[DFT-LDA] YVS4 (space group P-1), pressurized to 2 GPa: calculated minimum direct energy gap = 1.063 eV
[mBEEF] BaCu2S2 (space group I41/amd): calculated minimum direct energy gap = 2.191 eV [measured: BaCu2S2 (α, Pnma): band gap 2.3 eV]
[GW (G₀W₀@r2SCAN)] Cu2SiS3 (space group Cmc21): calculated minimum direct energy gap = 2.224 eV [measured: Cu2SiS3 (Cc): band gap 2.56 eV (powder)]
[HSE] InAl2As3 (space group Imm2), biaxial ε∥ = -1.2%, (001) plane: calculated minimum direct energy gap = 1.963 eV, total energy per atom referenced to zero strain = 2.466 meV atom⁻¹, ⟨σ∥⟩ (tension positive) = -1.335 GPa
[HISS] AlSeH (space group P1), lattice parameters set to GaSeH values: calculated minimum direct energy gap = 3.678 eV
[HSE] Al2B4As3Sb3 (space group P3m1), on the lattice of Ga2B4As3Sb3: calculated minimum direct energy gap = 1.048 eV
[evGW0@PBEsol] CdZn4SSe4 (space group R3m): calculated minimum direct energy gap = 1.867 eV
[HSE] BaSrAgBi (space group F-43m): calculated minimum direct energy gap = 0.721 eV
[TM] Bi2O2Se (space group I4/mmm), +1% uniaxial strain parallel to [001]: calculated minimum direct energy gap = 1.550 eV
[GGA-PBEsol] MgZnSi2N4 (space group I-4): calculated minimum direct energy gap = 3.471 eV
[LAK] GaNbO4 (space group F-43m), +0.75% uniaxial strain along [110]: calculated minimum direct energy gap = 5.153 eV
[DFT-LDA] H3BOF4 (space group P-1), pressurized to 6 GPa: calculated minimum direct energy gap = 8.385 eV
[HSE] ZnS (space group P3m1), +5.4% shear strain between [0001] and [1-100]: calculated minimum direct energy gap = 3.298 eV [measured: unstrained ZnS (β, F-43m): band gap 3.54 eV (300 K)]
[HSE] Ga3AlN3As (space group R3m), on the lattice of Ga3AlN3P: calculated minimum direct energy gap = 0.402 eV
[HSE] Sr2SbSnP (space group P21/m), lattice parameters set to Sr2SbSnAs values: calculated minimum direct energy gap = 1.120 eV
[HSE] cubic double perovskite Sr2AlNbO6: calculated minimum direct energy gap = 4.612 eV
[r2SCANh] RbKPdBr4 (space group Pmmm), at 1.5 GPa: calculated minimum direct energy gap = 2.262 eV
[HSE] ordered Mg0.5Zn0.5O (space group R3m), -3% uniaxial strain parallel to [11-20]: calculated minimum direct energy gap = 3.330 eV [measured: Mg0.5Zn0.5O (alloy, P63mc): band gap 4.5 eV (film)]
[DD-RSH-CAM] ordered Cs1.5Rb0.5N3Br (space group P4), lattice parameters set to Cs3RbN6I2 values: calculated minimum direct energy gap = 7.025 eV
[HLE17] InAlN2 (space group Cm): calculated minimum direct energy gap = 1.651 eV [measured: Al0.5In0.5N (alloy, wurtzite, P63mc): optical gap 2.56 eV (film, sputtered on sapphire, degenerate n-type 10^20-10^21 cm-3, Burstein-Moss shifted)]
[DD-r2SCANH] ordered Mg0.5Zn0.5S0.5Se0.5 (space group Pmm2): calculated minimum direct energy gap = 3.769 eV
[HSE] Cs2AgCl7 (space group I4/mmm), +1.6% uniaxial strain along [001]: calculated minimum direct energy gap = 1.847 eV
[mTASK] LiSbF6 (space group Fm-3m): calculated minimum direct energy gap = 7.797 eV
[HSE] SnZrCl6 (space group R-3), lattice parameters set to SnZrBr6 values: calculated minimum direct energy gap = 3.577 eV